Simulation summary

Within RPBE, La2CuTiO6 (Fm-3m) is found to have a magnetization M of 0.00 μB/atom.

Within LDA, tetragonal Ti2TaCo3 (P4/mmm) (with the lattice vectors of Ti2TaRu3) (remark: doubtful) is found to have a magnetization M of 0.04 μB/atom.

Within AM05, rock salt NiO (remark: not the ground state) is found to have a magnetization M of 0.09 μB/atom.

Within LDA+U, orthorhombic MgCoO2 (Pmc21) is found to have a magnetization M of 0.00 μB/atom.

RbKCoF5 (C2/m) was studied in r²SCAN, where its magnetization M equals 0.00 μB/atom.

Within LDA, orthorhombic TiTaO4 (Cmmm) (-1% equibiaxial strain in (100)) is found to have a magnetization M of 0.00 μB/atom.

orthorhombic MoCoNi2 (Pmmm) (with the lattice vectors of MnCoNi2) was studied in PBEsol, where its magnetization M equals 0.00 μB/atom.

hexagonal CoAg2Cu (P-6m2) (-0.5% equibiaxial strain in (0001)) was studied in PBE, where its magnetization M equals 0.44 μB/atom.

tetragonal Mn3S2Se (I-4m2) (spins antiparallel between neighbouring (100) planes) was studied in PBEsol, where its magnetization M equals 0.00 μB/atom.

Within PBE, tetragonal Hf5Co4Ni (P4/mmm) (+2% equibiaxial strain in (001)) is found to have a magnetization M of 0.35 μB/atom.

Within r²SCAN, monoclinic Ag6MnNi2O6 (C2/c) is found to have a magnetization M of 0.00 μB/atom.

Within rSCAN, cubic CoNiSi (F-43m) is found to have a magnetization M of 0.64 μB/atom.

Within PBE, cubic MnFePd6 (Fm-3m) (-1.5% equibiaxial strain in (001)) is found to have a magnetization M of 1.11 μB/atom.

orthorhombic CrSBr (Pmmn) (spins antiparallel between neighbouring (110) planes) was studied in LDA+U, where its magnetization M equals 0.00 μB/atom. Measurements on CrSBr (orthorhombic layered van der Waals, Pmmn) find a saturation moment per atom of 0.9167 μB (single crystal, in a saturating field, magnetization).

wolframite-type NiWO4 (+1% [100] uniaxial strain) was studied in BLYP (remark: not the ground state), where its magnetization M equals 0.33 μB/atom.

Within vdW-DF-C09, rhombohedral TiBiFe2O6 (R3) is found to have a magnetization M of 0.02 μB/atom.

Within PBE, trigonal Co10NiIr (P3m1) is found to have a magnetization M of 1.45 μB/atom.

Within LDA, rhombohedral PtCo3SiS2 (R-3m) is found to have a magnetization M of 0.19 μB/atom.

Within TPSS, stannite Cu2CoSiS4 is found to have a magnetization M of 0.00 μB/atom.

tetragonal BaMn2As2 (I4/mmm) (ε_biax = +1% in the (001) plane, all other strains zero) was studied in LDA, where its magnetization M equals 0.00 μB/atom.

Within PBEsol, rhombohedral ErNbO2 (R-3m) is found to have a magnetization M of 0.62 μB/atom.

Mn2CoNiSb2 (R3m) (at 6 GPa) was studied in PBEsol, where its magnetization M equals 1.17 μB/atom.

Bi2FeAlO6 (R-3) (+2% biaxial strain in the (0001) plane, other dimensions held) was studied in r²SCAN, where its magnetization M equals 0.50 μB/atom.

orthorhombic Zr3VN (Cmcm) (with the lattice vectors of Zr3AlN) was studied in PBEsol, where its magnetization M equals 0.47 μB/atom.